Simulation summary

formula & symmetry & case & method & remark & result & measured \\
\hline
Fe3Co3Si2 & R3m, No. 160 & (0001) plane strained biaxially by -4.5%, remaining dimensions unchanged & WC & - & net magnetic moment 1.2 μB/atom & unstrained Fe1.5Co1.5Si (alloy, Fm-3m): saturation moment per atom = 1.405 μB (1.8 K, SQUID magnetometry) \\
In3PSb2 & I4/mmm & at 3 GPa & PBE & - & density of states within about 0.2 eV of the Fermi level 0.570 states/eV per atom & - \\
Ge6SSe2Te3 & C2/m, No. 12 & P = 3 GPa & vdW-DF-cx & - & volume 23 Å³/atom & - \\
CdF2 & - & two-dimensional structure, biaxially strained in plane by +3% & PW91 & - & electron affinity 4.9 eV & - \\
In2GaAlSb4 & Pmm2, No. 25 & - & r2SCAN0 & - & calculated band gap 1.4 eV & - \\
BaCoPO5 & C2 & - & r2SCAN & - & largest spin moment on one atom 2.850 μB & - \\
ZnSnO3 & Pnma & - & PBEsol & - & density 6.975 g/cm³; mean distance to the nearest neighbour 2.014 Å; lattice constant a 5.320 Å; lattice constant b 7.826 Å; lattice constant c 5.308 Å; shortest distance from Sn to another atom 2.038 Å & - \\
GeSi2O6 & C222, No. 21 & - & PBE & - & calculated smallest direct gap 4.737 eV & - \\
Ga7AlN2As6 & R3, No. 146 & - & PET-OMAD-S (machine-learned potential) & - & bulk modulus 76 GPa & - \\
TiCd & Pm-3m, No. 221 & - & r2SCAN & - & formation energy 0.1 eV/atom & - \\
KLuS2 & R-3m, No. 166 & - & PBE0@PBE & - & calculated band gap 4.1 eV & optical gap = 4.03 eV (at room temperature, by photoluminescence excitation, on Eu-doped single-crystalline platelets) \\
HfSnO4 & P21212, No. 18 & - & LAK & - & calculated smallest direct gap 4.086 eV & - \\
YInN2 & R-3m & - & PBEsol & - & bulk modulus 172 GPa & - \\
In2GaNAs2 & Cm, No. 8 & - & PBEsol & - & mean distance from the N site to its 4 nearest neighbours 2.160 Å & - \\
ZrNb2N3 & P4/mmm & - & PBEsol & - & density of states within about 0.4 eV of the Fermi level 0.444 states/eV per atom & - \\
CaH2O2 & - & two-dimensional structure, biaxially strained in plane by -1.5% & PBE & without LO-TO splitting & highest zone-center phonon frequency 3805 cm-1 & - \\
Sr2FeO3F & P4/nmm & spins ferromagnetic & r2SCAN & doubtful & density of states within about 0.4 eV of the Fermi level 0.141 states/eV per atom; spin polarisation near the Fermi level -52.92 % & - \\
Sn5S3Se7 & P3m1, No. 156 & (0001) plane strained biaxially by +3%, remaining dimensions unchanged & r2SCAN+D3(BJ) & - & energy relative to the unstrained cell 19.39 meV/atom; mean in-plane stress, positive in tension 3.888 GPa & - \\
Mg2PCl & R3m, No. 160 & - & PBE+D3(BJ) & - & bulk modulus 35 GPa & - \\
MnBi & P63/mmc, No. 194 & P = 3 GPa & revTPSS & - & volume 21 Å³/atom & MnBi (P63/mmc) at ambient pressure: volume = 24.50 Å³/atom (diffraction) \\
LuYTa2O8 & C2, No. 5 & - & LDA & - & calculated smallest direct gap 4.051 eV & - \\
Ga3Te2S & P3m1, No. 156 & P3m1 chemical order, 33% hetero-pairs & PBEsol & doubtful: a label or description may not fit the structure that was computed & density of states within about 0.4 eV of the Fermi level 0.395 states/eV per atom; energy relative to the P-3m1 order with 33% unlike pairs -0.004 meV/atom & - \\
ScZrGa2 & Pmmm, No. 47 & under biaxial strain of -1% in the (001) plane & PBEsol & - & volume 18 Å³/atom & - \\
CuAu-I-type Ga2AsSb & - & in the Ga2PSb lattice & PBE & - & bulk modulus 68 GPa & - \\